B1 cadmium selenide | PBEsol | mean Fermi velocity: 4.451 10⁵ m/s | shear modulus (Hill average): 30.72 GPa | Young's modulus (Hill average): 80.70 GPa | energy relative to the zinc blende structure: 94.37 meV/atom [measured: CdSe (P63mc): shear modulus 15.29 GPa (polycrystal, 295 K, from pulse-echo speeds of sound), Young's modulus 42 GPa]